Calculated properties

| crystal | space group | case | method | remark | result | observed |
|---|---|---|---|---|---|---|
| tetragonal B1 Cu1 In1 Rh2 | P4/mmm, #123 | - | HSE06 | - | calculated band gap E_g 0.00 eV | - |
| hexagonal Cu2 In3 Sc1 | P6/mmm, #191 | - | PET-OMat-S (machine-learned potential) | - | V/N 20.4 Å³/atom | - |
| B33 NiTi | - | (001) in-plane biaxial strain of -0.5% | HSE06 | - | electronic density of states near the Fermi level (within about 0.2 eV) 0.259 states/eV per atom; average Fermi velocity 4.050 10⁵ m/s; E(ε) − E(0) 0.310 meV atom⁻¹; mean biaxial stress (tension positive) -1.023 GPa | - |
| trigonal As2 Ga1 In2 Sb1 | P3m1, #156 | - | PBEsol | - | electronic density of states near the Fermi level (within about 0.2 eV) 0.080 states/eV per atom | - |
| Cd2La2Sb2N | I4/mmm | - | PET-OMAD-S (machine-learned potential) | - | bulk modulus K 63 GPa | - |
| tetragonal Ag1 Ti4 | I4/mmm, #139 | lattice fixed to that of AgAl4 | r²SCAN | - | lowest zone-center optical phonon frequency (negative if imaginary) 107.1 1/cm | - |
| rhombohedral C3 Ga4 | R-3m, #166 | - | PBEsol | without LO-TO splitting | highest phonon wavenumber at q = 0 (without LO–TO splitting) 673 1/cm | - |
| cubic Fe1 Lu1 O6 Sr2 | Fm-3m, #225 | - | PBEsol | not the ground state | Hill-averaged shear modulus G_H 76.43 GPa; polycrystalline Young's modulus (Hill) 197.6 GPa; stiffness matrix element C11 298.5 GPa; stiffness matrix element C12 89.10 GPa; stiffness matrix element C44 61.79 GPa; largest local magnetic moment (spin contribution) 2.244 μB | - |
| CsRbNaAlH6 | F-43m | -0.5% biaxial strain in the (001) plane | r²SCAN | - | total (electronic + ionic) dielectric constant 8.2 | - |
| rhombohedral Al5 Bi2 P1 Sb2 | R3m, #160 | (0001) in-plane biaxial strain of +0.8% | r²SCAN | - | ε_⊥ (normal to the (0001) plane) -0.392 % | - |
| monoclinic Cs1 In2 O2 Rb1 | Cm, #8 | - | DSH | - | calculated minimum direct band gap 2.352 eV | - |
| orthorhombic N3 Ti1 Zr2 | Immm, #71 | - | LDA | doubtful: it includes the strain energy of another functional's geometry | ΔE_f -2.12 eV per atom | - |
| rhombohedral Pt1 V4 | R-3m, #166 | - | r²SCAN | without LO-TO splitting | highest phonon wavenumber at q = 0 (without LO–TO splitting) 316 1/cm | - |
| orthorhombic B4 V1 | Immm, #71 | - | r²SCAN | - | V/N 7.8 Å³/atom | - |
| trigonal Al3 As1 N1 P1 | P3m1, #156 | - | HSE12 | - | V/N 17.4 Å³/atom | - |
| monoclinic Ba4 Cl1 F7 | Pm, #6 | - | DD-PBE0 | - | calculated minimum direct band gap 9.746 eV | - |
| rhombohedral Br6 In1 Na2 Sc1 | R3, #146 | - | optPBE-vdW | - | V/N 32.2 Å³/atom | - |
| SrAuZn2Ge | I4mm | - | HISS | - | calculated band gap E_g 0.00 eV | - |
| GeSi5C2 | Amm2 | at 3 GPa | PBEsol | - | lowest zone-center optical phonon frequency (negative if imaginary) 68.48 1/cm | - |
| monoclinic Cd1 F1 O2 Sb1 | P21/m, #11 | - | RS-DDH | - | calculated band gap E_g 3.89 eV | - |
| rhombohedral Pb3 Se5 Zn2 | R3m, #160 | (0001) in-plane biaxial strain of -1% | rVV10 | - | lowest zone-center optical phonon frequency (negative if imaginary) 18.74 1/cm | - |
| hexagonal Ga1 N2 Sb1 Sc4 | P-6m2, #187 | - | HSE06 | - | electronic density of states near the Fermi level (within about 0.2 eV) 0.373 states/eV per atom | - |
| SnBrI3 | P21 | - | EV93 | - | ε_∞ (isotropic average) 4.567; isotropically averaged refractive index n(λ → ∞) 2.137 | - |
| orthorhombic Ag2 Hg1 Se3 Si1 Te1 | Pmn21, #31 | - | r²SCAN | doubtful: the gap is so narrow that the bands may be inverted | hole effective mass (harmonic mean over directions) 0.667 mₑ | - |
| rhombohedral Al1 Ga3 Mg2 O8 | R-3m, #166 | sheared by +3% between the [11-20] and [1-100] axes | r2SCAN+D4 | - | calculated minimum direct band gap 4.324 eV | - |
| monoclinic Al1 Ga1 Zn2 | C2/m, #12 | pressure: 8 GPa | r²SCAN | without LO-TO splitting | highest phonon wavenumber at q = 0 (without LO–TO splitting) 306 1/cm | - |
| HfScB4 | P6/mmm | 1 + 1 superlattice | M11-L | - | calculated band gap E_g 0.00 eV | - |
| tetragonal Cu1 O1 | P42/mmc, #131 | (100) in-plane biaxial strain of +4.5% | vdW-DF3-opt2 | without LO-TO splitting | highest phonon wavenumber at q = 0 (without LO–TO splitting) 461 1/cm | unstrained Cu1 O1 (monoclinic (tenorite), C2/c): highest zone-centre phonon 625 cm⁻¹ (powder, 300 K, Raman spectroscopy) |
| CdZnS2 | P-4m2 | - | PBEsol | - | lowest zone-center optical phonon frequency (negative if imaginary) 67.45 1/cm | - |
| tetragonal S4 Se1 Zn5 | I-4, #82 | - | HSE06 | - | calculated minimum direct band gap 3.164 eV | - |
| trigonal As2 Cu2 La1 Sr1 | P-3m1, #164 | lattice fixed to that of SrLaPt2As2 | r²SCAN | - | mean distance to the closest neighbouring atom 2.746 Å; ⟨d_NN⟩ (Cu site, 3-fold coordination) 2.497 Å | - |
| trigonal Cd1 Cl6 In1 Tl1 | P312, #149 | - | PET-MAD-S 1.6 (machine-learned potential) | - | lowest zone-center optical phonon frequency (negative if imaginary) 33.22 1/cm | - |